Calculated properties

[GGA-PBEsol] In6GaAlSb8 [R3m]: volume = 33.2 Å³/atom
[GGA-PBEsol] Ta2Mo [P4/nmm]: lowest zone-centre optic mode frequency (negative when imaginary) = 74.38 1/cm
[evGW0@PBEsol] Co4As3PSeS3 [R3]: calculated bandgap energy = 1.39 eV
[HSE] Ba2In2O5 [P4/mmm], with the lattice vectors of Ba2Sc2O5: calculated Eg^dir = 2.543 eV [lab value: Ba2In2O5 (Ima2): optical gap = 2.94 eV (at an unstated temperature, by diffuse reflectance spectroscopy, on a polycrystal)]
[WC] YNbO4 [I41/amd]: calculated Eg^dir = 4.003 eV [lab value: YNbO4 (C2/c): optical gap = 4.3 eV (luminescence excitation spectrum)]
[LDA] P2Se [P21/m], -1.5% (001) biaxial strain: volume = 19.2 Å³/atom
[BEEF-vdW] WTi2C3 [Cm]: DOS near EF (about ±0.2 eV) = 0.498 states/eV per atom
[GGA-PBEsol] VZn3 [Fm-3m]: bulk modulus B = 114 GPa
[LDA] AlB2-type HfB2 [P6/mmm]: volume = 9.6 Å³/atom [lab value: volume = 9.90 Å³/atom (diffraction)]
[r²SCAN] Zr2Pd3Si [R-3m]: DOS near EF (about ±0.2 eV) = 1.343 states/eV per atom, direction-averaged Drude plasma frequency = 3.078 eV, unscreened plasma energy in the basal plane = 3.111 eV, Drude plasma energy ħω_p along the c axis = 3.012 eV, product of resistivity and electron mean free path, averaged over directions = 12.16 10⁻¹⁶ Ω m², (ρλ)_ab = 11.86 10⁻¹⁶ Ω m²
[GGA-PBEsol] SrYCuS3 [Cmcm]: orientationally averaged effective hole mass (harmonic average) = 0.572 m_e
[optB88-vdW] β-Sn, +1.6% (100) biaxial strain: volume = 28.6 Å³/atom [lab value: unstrained Sn (I41/amd): volume = 27.06 Å³/atom (298 K, diffraction)]